Computed values

Mg2CdZnTe4 (space group Pmm2), +1.12% shear strain between [010] and [100]
functional: evGW0@r2SCAN
calculated VBM–CBM gap: 2.82 eV

ZnAl4P4S (space group R3m), same cell size and shape as ZnGa4P4S
functional: hybrid DFT (HSE06)
calculated VBM–CBM gap: 2.30 eV

YPtAuAg (space group F222)
functional: hybrid DFT (HSE06)
calculated VBM–CBM gap: 0.00 eV

Ge2STe3 (space group Cm), on the lattice of Si2STe3
functional: HISS
calculated VBM–CBM gap: 0.77 eV

CdHg2Zn2Se5 (space group I-4m2)
functional: hybrid DFT (HSE06)
calculated VBM–CBM gap: 0.97 eV

Na2TlInBr4 (space group P2/m), -1.5% uniaxial strain along [100]
functional: DFT (PBEsol)
calculated VBM–CBM gap: 2.31 eV

chalcopyrite CuGaS2 (space group I-42d), +0.75% biaxial strain in the (001) plane
functional: hybrid DFT (HSE06)
calculated VBM–CBM gap: 2.12 eV
expt.: unstrained CuGaS2 (chalcopyrite, I-42d): band gap = 2.5 eV (298 K, direct)

MgLaAgSiGe (space group C2221)
functional: hybrid DFT (HSE06)
calculated VBM–CBM gap: 0.00 eV

MgZn2O3 (space group P3m1), under biaxial strain of +4.5% in the (0001) plane, other dimensions fixed
functional: hybrid DFT (HSE06)
calculated VBM–CBM gap: 2.75 eV
expt.: MgZn2O3 (alloy, P63mc): band gap = 3.99 eV (film, optical transmission)

Sr2ZnGa3Al4 (space group P-4m2)
functional: DFT (r2SCAN)
calculated VBM–CBM gap: 0.00 eV

ZrScInAl (space group I4/mmm)
functional: hybrid DFT (HSE06)
calculated VBM–CBM gap: 0.00 eV

stannite Cu2CdSnS4 (space group I-42m), at 1.5 GPa
functional: hybrid DFT (HSE06)
calculated VBM–CBM gap: 1.22 eV
expt.: Cu2CdSnS4 (stannite, I-42m) at ambient pressure: band gap = 1.24 eV (300 K, direct, average or recommended value)

BaLaZn2In2 (space group P-3m1)
functional: hybrid DFT (HSE06)
calculated VBM–CBM gap: 0.00 eV

ErZnAsO (space group R-3m), same cell size and shape as LaZnAsO
functional: hybrid DFT (HSE06)
remark: doubtful: the run may have ended in a false, metastable or unconverged electronic or spin state
calculated VBM–CBM gap: 0.00 eV

Ca2Au3Ga (space group Cm)
functional: hybrid DFT (HSE06)
calculated VBM–CBM gap: 0.00 eV

MgCu4P2 (space group P42/mnm), -0.8% biaxial strain in the (001) plane
functional: hybrid DFT (HSE06)
calculated VBM–CBM gap: 0.00 eV

TiGeO4 (space group C2221)
functional: B3LYP
calculated VBM–CBM gap: 6.10 eV

Sc3InO6 (space group P-3m1)
functional: WC
calculated VBM–CBM gap: 2.76 eV

wurtzite boron monophosphide
functional: SOGGA11
calculated VBM–CBM gap: 0.53 eV
expt.: BP (F-43m): band gap = 2.0 eV (298 K)

Tl2Na2TiTe4 (space group C222), same cell size and shape as Cs2Na2TiTe4
functional: DFT (PBEsol)
calculated VBM–CBM gap: 1.16 eV

MgCd3S4 (space group R3m)
functional: DD-RSH-CAM
calculated VBM–CBM gap: 3.07 eV

Ba2Y2O5 (space group C2/m)
functional: DFT (PBEsol)
calculated VBM–CBM gap: 2.88 eV

Pb3Se2Te (space group P-3m1)
functional: hybrid DFT (HSE06)
calculated VBM–CBM gap: 0.80 eV

Pb4PBiO (space group I4mm), same cell size and shape as Ba4PBiO
functional: optB86b-vdW
remark: doubtful: the gap is so narrow that the bands may be crossed or inverted
calculated VBM–CBM gap: 0.13 eV